Calculated properties

Formula  Space group  Theory  Shear modulus [GPa]  Young's modulus [GPa]  Negative ratio of transverse to axial strain  ρ_calc [g/cm3]  Bulk modulus [GPa]  Universal anisotropic index  experimental value
CaAlGeF  P4/nmm  r2SCAN  35.4  89.6  0.27  3.67  62.3  0.73  -
DyCo3B2  P6/mmm  r2SCAN  140  344  0.23  9.34  210  0.08  -
Sr2(Se2O5)(SeO3)  P-1  r2SCAN  15.5  40.0  0.29  4.06  28.2  2.4  -
ZrMn2BC  Cmcm  r2SCAN  122  302  0.24  6.69  190  0.33  -
AuSb5  C2/m  r²SCAN+rVV10  26.9  71.2  0.32  8.34  66.5  1.4  -
Ba2Mg4Sn3Bi  P-4m2  r2SCAN  24.0  59.9  0.25  5.19  40.0  0.08  -
CaMnSi  P4/nmm  r2SCAN  45.5  108  0.19  3.29  58.2  0.32  -
Th3P4-type La3Te4  -  r²SCAN+rVV10  25.2  65.8  0.31  6.84  57.2  0.12  bulk modulus = 50 GPa (experimental value quoted in Table 1)
TaNb5Ru6  Immm  r2SCAN  88.4  237  0.34  11  250  0.13  -
La3Si3Cl2  C2/m  r²SCAN+rVV10  37.8  95.3  0.26  4.70  66.3  0.30  -
HgBeSe2  P-4m2  r2SCAN  26.3  69.3  0.32  6.73  62.4  0.47  -
Ca2Rh3PdAs4  P-4m2  r2SCAN  20.9  59.3  0.42  7.23  119  3.0  -
Sc2Zn6Si3  P-62m  r2SCAN  54.1  137  0.26  5.29  96.8  0.05  -
Co2Ni8Pd  C2/m  r2SCAN  97.8  255  0.30  9.54  216  1.0  -
ZnTiWO6  P-31c  r2SCAN  64.2  169  0.32  6.66  146  1.2  -
ordered BaMg0.5Zn1.5Si2  P-4m2  r2SCAN  43.9  106  0.21  4.72  61.7  0.25  -
Sr3MnN3  P63/m  r2SCAN  36.1  90.8  0.26  4.49  60.8  0.10  -
BaLa3Te4  Cmmm  r²SCAN+rVV10  26.0  66.9  0.29  6.21  52.5  3.5  -
TaMn2Al5  I4/mmm  r2SCAN  96.5  224  0.16  6.09  110  0.30  -
Sr2SnBi2  Immm  r²SCAN+rVV10  22.4  56.5  0.26  6.92  39.5  0.61  -
VPt12Al3  P4/mmm  r2SCAN  100  265  0.32  17.4  250  0.18  -
BaMgSnSb2  Cmc21  r²SCAN+rVV10  19.6  49.2  0.26  5.30  31.2  0.91  -
SrMg2Si2  I4/mmm  r2SCAN  43.5  104  0.19  2.83  56.0  0.10  -
Sc2MnPt9  P4/mmm  r2SCAN  94.3  248  0.31  17  220  0.30  -
FeZn2  I41/amd  r2SCAN  42.4  114  0.35  7.96  124  5.1  -
Ag3Sn  I4/mmm  r2SCAN  22.3  61.6  0.38  9.73  87.3  0.97  Ag3Sn (Cu3Ti type (oP8), Pmmn): density = 9.93 g/cm³; Ag3Sn (Pmmn): Young's modulus = 75 GPa (nanoindentation)
TiAl3-type Pd3In  I4/mmm  r2SCAN  48.1  131  0.36  11.3  161  1.6  -
Ba2BiAs2  Immm  r²SCAN+rVV10  19.7  51.6  0.31  6.69  45.1  1.5  -
Ba2Hf7O16  R-3  r2SCAN  90.2  235  0.30  9.14  196  0.27  -
Sc5TiAl3  P63/mcm  r2SCAN  51.7  127  0.22  3.17  76.3  0.19  -
La6As2PS3  C2/m  r²SCAN+rVV10  45.9  116  0.26  5.68  79.7  1.3  -
ScMo3Fe8  P3m1  r2SCAN  93.5  238  0.27  8.08  173  0.08  -